First-principles data

We ran r2SCAN+rVV10 on Cr2WSe5 [P3m1] and found that its V/N is 20.4 A^3/atom.

We ran r2SCAN+rVV10 on Au5SbS4 [P21/c] and found that its V/N is 22.8 A^3/atom.

We ran r2SCAN on Pd5Te2 [C2/m] and found that its V/N is 17.5 A^3/atom.

When HfZrCr4 [F-43m] is calculated with PBEsol, the V/N is 14.5 A^3/atom.

We ran r2SCAN on Ca2TiF6 [P-1] and found that its V/N is 13.0 A^3/atom.

When Ir4Si3 [Pnma] is calculated with r2SCAN, the V/N is 14.6 A^3/atom.

When MnTa7Nb8S8 [P4mm] is calculated with r2SCAN+rVV10, the V/N is 16.8 A^3/atom.

We ran r2SCAN on PdGa2O5 [C2/m] and found that its V/N is 11.2 A^3/atom.

When GeSe [P213] is calculated with r2SCAN, the V/N is 25.1 A^3/atom. Experimentally, GeSe (Pnma) has a volume of 22.57 Å³/atom (diffraction).

When Cs4LiInSn3 [P-1] is calculated with r2SCAN, the V/N is 44.6 A^3/atom.

We ran r2SCAN on Mg2MnRuN4 [P21/m] and found that its V/N is 9.4 A^3/atom.

We ran r2SCAN+rVV10 on RhAu3Sb2 [R-3m] and found that its V/N is 20.3 A^3/atom.